Calculated properties

| compound | symmetry | case | method | remark | result | lab value |
|---|---|---|---|---|---|---|
| tetragonal Ag4KO4Sc | I-4m2, No. 119 | - | r2SCAN | - | direction-averaged hole mass mh (harmonic mean) 1.882 m_e | - |
| tetragonal CdFeO4Sr2 | I4/mmm, No. 139 | (100) in-plane biaxial strain of -2.4% | BLYP | - | magnetic moment 0.3 μB/atom | - |
| FePtPdNi | Pmmm | -1% uniaxial strain along [010] | PBE | - | mean atomic volume 14 A^3/atom | - |
| orthorhombic Ca2O3Zn | Immm, No. 71 | under biaxial strain of +3.6% in the (001) plane, other dimensions fixed | HSE06@PBE | - | computed bandgap 3.7 eV | - |
| S4SnTa | - | 2D form, uniaxial strain of +0.75% in the sheet plane, transverse to the shortest primitive vector | LDA | - | workfunction 5.7 eV | - |
| monoclinic Hf2NiSi4V | Pm, No. 6 | - | PET-OMat-S (machine-learned potential) | - | Hill-averaged shear modulus GH 53.25 GPa; isotropic Young's modulus in the Voigt–Reuss–Hill (VRH) scheme 140.2 GPa; VRH Poisson's ratio 0.317; longitudinal wave speed cL in a polycrystal 5.086 km/s; vt (polycrystal) 2.634 km/s; Debye temperature ΘD from the average sound velocity 350.9 K | - |
| cubic In2Ni | Fm-3m, No. 225 | - | r2SCAN | - | average DOS within approximately ±0.2 eV of the Fermi level 0.427 states/eV per atom; mean Fermi velocity ⟨vF⟩ 10.09 10⁵ m/s | - |
| Rb2PbO3 | Cmc21 | - | PBE | - | mean atomic volume 21 A^3/atom | volume 20.34 Å³/atom (diffraction) |
| tetragonal Li2O6PbW | P4/m, No. 83 | - | PBE+U | doubtful: the gap is so narrow that the bands may be crossed or inverted | computed bandgap 0.0 eV | - |
| orthorhombic GeMoSi3W | Amm2, No. 38 | - | PBEsol | - | E_form -0.4 eV/atom | - |
| cubic AuBiNi2 | Fm-3m, No. 225 | - | PBEsol | - | mean atomic volume 15 A^3/atom | - |
| tin monoxide | - | 2D form, uniaxially strained by +0.5% along a shortest lattice vector | PBEsol | - | strain energy Es -0.007 meV atom⁻¹; 2D uniaxial stress σ (positive in tension) 0.047 N/m | - |
| tetragonal Mg2O6TiZr | I4mm, No. 107 | - | r2SCAN | - | electron band mass 0.52 m_e | - |
| CdHgTe2 | P3m1 | +1% uniaxial strain along [11-20], other dimensions held | PET-OMAD-S (machine-learned potential) | without LO-TO splitting | ω_max(Γ) 140 cm-1 | - |
| Cr3Si-type Nb3Pt | - | under biaxial strain of +3% in the (111) plane, other dimensions fixed | PBEsol | - | computed bandgap 0.0 eV | unstrained Nb3Pt (A15, Pm-3n): band gap 0 eV (a metal, no gap) |
| BiF3 | Pm-3m | - | PET-OMAD-S (machine-learned potential) | - | mean atomic volume 23 A^3/atom | BiF3 (Fm-3m): volume 12.09 Å³/atom (295 K, diffraction) |